r²SCAN predicts that InNa3S2 (Pmmm) has an incompressibility of 23 GPa.
GGA-PBE predicts that ordered Ge$_{0.125}$Si$_{0.875}$ (P-4m2) has a calculated E$_{g}$^dir of 0.704 eV.
SevenNet-0 (machine-learned potential) gives indium aluminum oxide (InAlO$_{3}$) (R32) (uniaxially strained by +3% along [1-100]) an average volume per atom of 11.0 A^3/atom.
GGA-PBEsol gives ordered Mg$_{0.5}$Zn$_{0.5}$O (R3m) an elastic constant C$_{33}$ of 223.6 GPa and an elastic constant C$_{44}$ of 36.23 GPa.
PBEsol+D3(BJ) predicts that zincblende copper(I) chloride (relaxed from R3m) has a shear modulus (VRH average) of 5.15 GPa, a Hill-averaged Young's modulus of 15.07 GPa, an E − E$_{WZ}$ of 0.20 meV per atom, a ν$_{H}$ of 0.463 and a longitudinal sound velocity v$_{l}$ (polycrystalline) of 4.068 km s⁻¹. Measurements on CuCl (F-43m) find a shear modulus of 8.9 GPa, a Young's modulus of 24.8 GPa, a Poisson's ratio of 0.396 (zincblende, Hill average from single-crystal stiffnesses, ultrasonic pulse) and a longitudinal speed of sound of 3.512 km/s (zincblende, Hill average from single-crystal stiffnesses, ultrasonic pulse).
PBE+U gives Ni3Mn2O7 (Cmc21) a maximum local spin moment of 3.400 Bohr magnetons.
GGA-PBE gives ordered Hf$_{0.5}$Ti$_{0.5}$Si$_{2}$ (Amm2) an average volume per atom of 15.5 A^3/atom.
GGA-PBEsol gives EuGe2-type calcium disilicide (P-3m1) ((11-20)-plane biaxial strain: -0.75%) an average volume per atom of 20.7 A^3/atom. Measurements on unstrained CaSi2 (P-3m1) find a volume of 22.25 Å³/atom (diffraction).